DFT results

Crystal & Symmetry & System & Functional & Remark & Result & experiment \\
\hline
CuAl2-type CuIn$_{2}$ & - & - & r²SCAN & - & bulk elastic modulus 74 GPa & - \\
monoclinic IrPt$_{4}$Pd$_{3}$ & C2/m & neutral vacant Pd site (next to 4 Pd and 8 Pt), supercell size: 32 atoms & r²SCAN+D3(BJ)+SOC & - & DOS near E$_{F}$ (about ±0.4 eV) 1.283 states/eV per atom & - \\
tetragonal Ti$_{2}$CO & I4$_{1}$/amd & - & GGA-PBEsol & - & elastic stiffness constant C$_{33}$ 429.6 GPa; elastic stiffness constant C$_{44}$ 139.8 GPa; ν (Hill average) 0.221; speed of sound (longitudinal, polycrystalline) 9.418 km/s; v$_{t}$ (polycrystal) 5.638 km/s; Debye temperature Θ$_{D}$ from the average sound velocity 869.9 K & - \\
ZrO2 & Pca21 & (110) surface, 7.3 Å film & HSEsol & - & valence band maximum below the vacuum level 6.79 eV & - \\
trigonal Ga$_{3}$AlNP$_{3}$ & P3m1 & neutral Ga-on-Al antisite defect, vs. pure elements, 32 atoms/cell & BEEF-vdW & doubtful: it includes the strain energy of another functional's geometry & defect formation energy 0.46 eV & - \\
HgSbP & P3m1 & S substituting for Sb, 1 in 9 & LDA & doubtful: it includes the strain energy of another functional's geometry & substitutional energy 0.29 eV & - \\
orthorhombic Ag$_{2}$BiAlS$_{4}$ & Pmn2$_{1}$ & P replacing S (site 1 of 3), with 6.25% phosphorus & LDA & doubtful & M$_{tot}$ per cell 0.000 μB; largest atomic spin magnetic moment 0.000 μB & - \\
hexagonal GdPdIn(10$\bar{1}$0) slab & P$\bar{6}$2m & 13.1 Å thick film & GGA-PBEsol & - & workfunction 3.29 eV & - \\
SnGeSe4 & - & Sb substituting for Sn in a sheet, 25% Sb & PBEsol+SOC & - & DOS near E$_{F}$ (about ±0.4 eV) 0.228 states/eV per atom & - \\
RuPtNi2 & P4/mmm & (110) surface, 5.6 Å film & GGA-PBEsol & doubtful & DOS near E$_{F}$ (about ±0.2 eV) 1.514 states/eV per atom & - \\
Ta3Nb4CN6 & I4mm & O substituting for N (site 3 of 6), 16.7% O & vdW-DF3-opt2 & - & DOS near E$_{F}$ (about ±0.4 eV) 0.417 states/eV per atom & - \\
monoclinic Sc$_{2}$Te$_{3}$(010) slab & P2$_{1}$/m & 8.1 Å thick film & GGA-PBEsol & - & valence band maximum below the vacuum level 5.43 eV & - \\
hexagonal Nb$_{4}$AuSiC$_{2}$ & P$\bar{6}$m2 & - & GGA-PBEsol & - & minimum optical phonon frequency ω$_{min}$ at the Γ point (imaginary modes negative) 81.72 cm^-1 & - \\
cubic V$_{3}$Mo & Fm$\bar{3}$m & - & WC & - & DOS near E$_{F}$ (about ±0.2 eV) 1.436 states/eV per atom; mean Fermi velocity ⟨v$_{F}$⟩ 4.162 10⁵ m/s & - \\
CsPb2F5 & I4/mmm & neutral F vacancy (2-fold site), 32-atom cell & r²SCAN+rVV10 & doubtful: the result may have an error that comes from the set-up or the analysis & largest atomic spin magnetic moment 0.075 μB & - \\
triclinic Pt$_{4}$Cu$_{5}$Ge & P$\bar{1}$ & neutral vacant Pt site (next to 8 Cu, 1 Ge and 3 Pt), supercell size: 30 atoms & r²SCAN & - & DOS near E$_{F}$ (about ±0.4 eV) 0.334 states/eV per atom & - \\
CsCl-type FeAl & - & - & mBEEF & - & DOS near E$_{F}$ (about ±0.4 eV) 1.039 states/eV per atom; spin polarization near E$_{F}$ -72.40 %; largest atomic spin magnetic moment 0.665 μB & ordered moment 0 μB (for Fe) \\
orthorhombic NbPtB & Cmcm & neutral O interstitial, supercell size: 30 atoms & r²SCAN+rVV10 & - & DOS near E$_{F}$ (about ±0.4 eV) 0.354 states/eV per atom & - \\
orthorhombic BaCa$_{2}$Sn(001) slab & Cmcm & 18.0 Å thick film & r²SCAN & - & workfunction 2.38 eV & - \\
Ti$_{2}$InN & - & slab model of the (11$\bar{2}$0) surface, ~9 Å thick, indexed on the ordered crystal's axes, outermost In replaced by Sc & r²SCAN & - & calculated electronic band gap 0.00 eV & - \\
triclinic ordered NaInAs$_{0.5}$P$_{0.5}$ & P$\bar{1}$ & - & LDA & doubtful: it includes the strain energy of another functional's geometry & ΔE$_{f}$ -0.32 eV per atom & - \\
IrCo4 & I4/mmm & (001) surface, 8.5 Å film & r²SCAN & - & calculated electronic band gap 0.00 eV & - \\
A15 Cr$_{3}$Rh & - & Ru replacing Rh, 1 out of 8 & optB88-vdW & - & DOS near E$_{F}$ (about ±0.4 eV) 1.459 states/eV per atom & - \\
tetragonal Hf$_{2}$Pt$_{2}$InSb & I$\bar{4}$2d & - & r²SCAN & - & ΔE$_{f}$ -1.05 eV per atom & - \\